## Ti$_{2}$Ge [No. 189]
r2SCAN+rVV10 results
crystallographic density D$_{x}$: 5.78 g/cm^3
energy relative to competing phases: -4 meV/atom
cohesion energy: 5.32 eV/atom
D(E$_{F}$): 0.53 per eV per atom

## NiSn3 [P63/m]
r2SCAN+rVV10 results
E$_{form}$: 0.02 eV/atom

## Y$_{3}$Ni$_{7}$Ge$_{4}$ [No. 12]
r2SCAN meta-GGA results
B$_{0}$: 136 GPa

## NaLi$_{2}$MnO$_{4}$ [No. 31]
r2SCAN+U results
average volume per atom: 11.3 Å3/atom

## Mo$_{2}$CuAl$_{5}$ [No. 123]
r2SCAN meta-GGA results
ρ × λ: 62.0 10⁻¹⁶ Ω m²
ρ$_{0λ}$ along the optimal transport axis: 40.8 10⁻¹⁶ Ω m²
worst-axis ρλ product: 83.9 10⁻¹⁶ Ω m²
spin polarization of the current (negative for minority spin): 0.00 %

## Zr$_{5}$CuBi$_{3}$ [No. 193]
DFT (PBEsol) results
crystallographic density D$_{x}$: 9.95 g/cm^3
energy relative to competing phases: -73 meV/atom
D(E$_{F}$): 0.53 per eV per atom

## K$_{3}$Na$_{8}$Fe(NO$_{3}$)$_{2}$(SO$_{4}$)$_{6}$·6H$_{2}$O(0001) surface [No. 148]
r2SCAN+U+rVV10 results
E$_{vac}$ − E$_{VBM}$: 5.44 eV

## inverse spinel MgGa$_{2}$O$_{4}$ [No. 74]
r2SCAN meta-GGA results
E$_{form}$: -2.38 eV/atom

## Sr3Bi5 [Fdd2], (111) surface
r2SCAN meta-GGA results
surface energy: 0.41 J m-2

## SnSe$_{2}$S [No. 11]
r2SCAN+rVV10 results
average volume per atom: 26.0 Å3/atom

## NbTe$_{5}$ [No. 11]
r2SCAN+D4 results
average volume per atom: 32.6 Å3/atom

## BaPd$_{2}$Ga [No. 62]
r2SCAN+rVV10 results
calculated VBM–CBM gap: 0.00 eV

## ordered In$_{0.25}$Ga$_{0.75}$N [No. 8]
r2SCAN, with faces that a learned potential relaxed and DFT didn't results
nanoparticle formation energy ΔE$_{f}$ at a size of 5 nm, using slab models relaxed only with a machine-learned interatomic potential: -0.249 eV/atom

## HfTi$_{3}$CN$_{3}$ [No. 160]
r2SCAN meta-GGA results
magnetization M: 0.00 μB/atom

## SrAlGeH [No. 156]
an optimally tuned hybrid (PBE-based) results
short-range HFX fraction α$_{SR}$ (tuned): 19.4 %
spatial spread of the Wannier orbital on which the hybrid functional is tuned: 5.67 Å²

## HfTiN(021) surface [No. 65]
r2SCAN meta-GGA results
vacuum work function: 4.08 eV

## Y$_{3}$MoO$_{6}$ [No. 148]
r2SCAN+U results
energy to create one oxygen vacancy on a crystal facet: 5.09 eV

## HfSe2 [P-3m1]
HSE06+D3 results
average volume per atom: 23.7 Å3/atom

## MgNi$_{2}$O$_{3}$(O$_{2}$) [No. 63]
r2SCAN meta-GGA results
remark: the magnetic order is undecided
max. atomic moment: 1.16 Bohr magnetons
J$_{s}$: 0.00 T
spin polarization ratio at the Fermi energy (absolute value): 0.00 %
energy change from FM to the most stable non-FM ordering: -1 meV per magnetic atom

## Ni$_{4}$CuZn$_{3}$(101) surface [No. 139]
RPBE results
remark: on the Ni2CuZn side of (101), next to Ni
ΔE‡(H$_{2}$* dissociation, RPBE): 0.03 eV
RPBE transition-state energy for H$_{2}$ dissociation: -0.16 eV

## FeB-type YNi
r2SCAN meta-GGA results
crystallographic density D$_{x}$: 6.09 g/cm^3
energy relative to competing phases: -28 meV/atom
cohesion energy: 4.76 eV/atom
D(E$_{F}$): 0.70 per eV per atom

## alpha-Zr$_{2}$O(PO$_{4}$)$_{2}$ [No. 12]
r2SCAN meta-GGA results
E$_{form}$: -3.09 eV/atom

## Cs$_{2}$CO$_{3}$(100) surface [No. 14]
r2SCAN+rVV10 results
E$_{vac}$ − E$_{VBM}$: 3.86 eV

## Ti$_{5}$Mn$_{4}$Ag [No. 123], non-spin-polarized
r2SCAN meta-GGA results
elastic shear modulus: 52.2 GPa
Young modulus: 141 GPa

## RuSi$_{4}$P$_{4}$ [No. 1]
r2SCAN meta-GGA results
B$_{0}$: 128 GPa

## Cu2MgSnTe4 [I-42m], carriers: holes
HSE06 with spin-orbit coupling where it matters, at 300 K results
valence-band DOS effective mass m$_{d}$* from HSE06: 0.67 m_e

## Zr5Sb3P [P63/mcm], (11-22) surface
r2SCAN meta-GGA results
vacuum work function: 3.89 eV

## TiTe$_{3}$ [No. 11]
rev-vdW-DF2 results
magnetization M: 0.00 μB/atom

## V$_{2}$O$_{3}$(SeO$_{4}$)$_{2}$ [No. 14]
r2SCAN meta-GGA results
crystallographic density D$_{x}$: 3.20 g/cm^3
energy relative to competing phases: 31 meV/atom
cohesion energy: 4.47 eV/atom

## Rb$_{7}$O$_{3}$F [No. 63]
r2SCAN meta-GGA results
E$_{form}$: -1.35 eV/atom

## Cu3InO6 [R-3m]
r2SCAN meta-GGA results
crystallographic density D$_{x}$: 4.46 g/cm^3
energy relative to competing phases: 228 meV/atom
cohesion energy: 3.82 eV/atom

## Li$_{2}$CdSnSe$_{4}$ [No. 33]
HSE06 hybrid DFT results
calculated minimum vertical gap between the valence and conduction bands: 2.51 eV
measured: band gap = 2.2 eV (powder, diffuse reflectance)